First-principles data

* monoclinic IrCo5 (C2/m): DFT-PBEsol volume 11 Å³/atom
* tetragonal Sr2TiPbO6 (P4/mmm): SevenNet-0 (machine-learned potential) shear modulus (Hill average) 74.96 GPa, Young's modulus (Hill average) 188.7 GPa, elastic constant C11 249.0 GPa, elastic constant C12 67.97 GPa, elastic constant C13 70.28 GPa, elastic constant C33 257.1 GPa
* trigonal InBN2 (P3m1): DFT-PBEsol (remark: doubtful: the cell is unstable against strain in DFT) elastic constant C11 31.14 GPa, elastic constant C12 330.0 GPa, elastic constant C13 110.0 GPa, elastic constant C33 563.3 GPa, elastic constant C44 49.04 GPa
* trigonal Pb6Se5Te (P3m1): DFT-PBE formation energy -0.5 eV/atom
* orthorhombic EuH2 (Pnma): MACE-MPA-0 (machine-learned potential) volume 13 Å³/atom [measured: volume = 14.20 Å³/atom (diffraction)]
* RbLaSi2O6 (P4/mmm): DFT-PBE electron effective mass 0.32 m_e
* cubic FeNi2O4 (Fd-3m): r²SCAN+rVV10 (remark: doubtful) density of states within about 0.4 eV of the Fermi level 0.767 states/eV per atom
* trigonal HfSiO4 (P321): MS2 (remark: doubtful: it includes the strain energy of another functional's geometry) formation energy -2.9 eV/atom [measured: HfSiO4 (I41/amd): formation enthalpy = -2050 kJ/mol (powder, 298 K, drop solution calorimetry)]
* tetragonal SnSi2Ge3 (I-4m2), +1% equibiaxial strain in (001): DFT-PBE lowest optical phonon at the zone centre (negative if imaginary) 59.14 cm⁻¹
* tetragonal Fe2CoNi (I-4m2), +1.2% uniaxial deformation along [110]: PET-OMat-S (machine-learned potential) energy relative to the unstrained cell 0.958 meV/atom, uniaxial stress, positive in tension 2.267 GPa
* orthorhombic HfTiOs2As2 (Amm2), +1% (100) biaxial strain, out-of-plane dimension fixed: DFT-PBEsol (remark: doubtful: the average over energy may be far from the value at the Fermi level itself, and can even change the other way) density of states within about 0.4 eV of the Fermi level 0.584 states/eV per atom
* A-site-ordered spinel CuGaCr4S8: MACE-MPA-0 (machine-learned potential) volume 18 Å³/atom
* rock-salt TiN, at a pressure of 3 GPa: MEAM (force field) volume 9 Å³/atom [measured: TiN (Fm-3m) at ambient pressure: volume = 9.49 Å³/atom (diffraction)]
* TiAsCl (P3m1), +1% biaxial strain in the (0001) plane, other dimensions held: PBE+SOC theoretical smallest direct gap 0.862 eV
* InGaAlSb3 (P3m1): revTPSS volume 31 Å³/atom
* YbNiSb (F-43m), +1.2% biaxial strain in the (001) plane: DFT-PBEsol density of states within about 0.2 eV of the Fermi level 1.005 states/eV per atom, mean Fermi velocity 3.096 10⁵ m/s, energy relative to the unstrained cell 3.376 meV/atom, mean in-plane stress, positive in tension 2.183 GPa
* GeSi2N4 (Cc), -0.75% biaxial strain in the (001) plane: PET-OMat-S (machine-learned potential) energy relative to the unstrained cell 1.753 meV/atom, mean in-plane stress, positive in tension -3.700 GPa
* tetragonal GaAlO3 (I4/mcm): SCAN volume 9 Å³/atom
* orthorhombic Al3PAsSb (Imm2): DFT (r2SCAN) transverse speed of sound in a polycrystal 3.435 km/s, elastic Debye temperature 393.6 K
* NaKNiF4 (I4mm), +2.4% biaxial strain in the (001) plane: LAK magnetic moment 0.3 μB/atom
* orthorhombic Ba2LaCu2InO7 (Pmm2): DFT-PBEsol density 6.759 g/cm³, mean distance to the nearest neighbour 2.136 Å, lattice constant a 3.851 Å, lattice constant b 12.53 Å, lattice constant c 3.908 Å, mean distance from the In site to its 4 nearest neighbours 2.121 Å
* KBeGdF6 (P21/m): PBE+U largest spin moment on one atom 6.840 μB
* trigonal InAl2Sb2As (P3m1): PET-OMat-S (machine-learned potential) (remark: without LO-TO splitting) highest zone-center phonon 341 cm-1
* dhcp Al (P63/mmc), at 1.5 GPa: optB88-vdW density of states within about 0.2 eV of the Fermi level 0.406 states/eV per atom, mean Fermi velocity 13.10 10⁵ m/s
* rhombohedral Fe2CoPd (R3m): WC magnetic moment 1.9 μB/atom
* Al8P3As5 (Amm2), on the lattice of Ga8P3As5: DFT (r2SCAN) hole mass (harmonic mean over directions) 0.332 m_e
* ZrTiN2 (P4/mmm): DFT (LDA) density of states within about 0.2 eV of the Fermi level 0.422 states/eV per atom, mean Fermi velocity 7.238 10⁵ m/s
* orthorhombic NbWO4 (Cmmm): DFT-PBEsol (remark: doubtful: the average over energy may be far from the value at the Fermi level itself, and can even change the other way) density of states within about 0.2 eV of the Fermi level 0.475 states/eV per atom
* Sn2CSiO8 (C2), +3% biaxial strain in the (100) plane, other dimensions held: mBJ theoretical band gap 4.4 eV
* orthorhombic NiGe: DFT-PBEsol lattice constant a 5.315 Å, lattice constant b 3.439 Å, lattice constant c 5.730 Å, density 8.329 g/cm³, mean distance to the nearest neighbour 2.322 Å, shortest distance from Ni to its first shell of neighbours 2.322 Å [measured: a = 5.4, b = 3.45, c = 5.85 Å (powder, X-ray diffraction, on the paper's own axes)]
* TlScS2 (P63/mmc): SevenNet-0 (machine-learned potential) formation energy -1.4 eV/atom
* GaAlP2 (P-4m2): PET-MAD-S 1.6 (machine-learned potential) volume 20 Å³/atom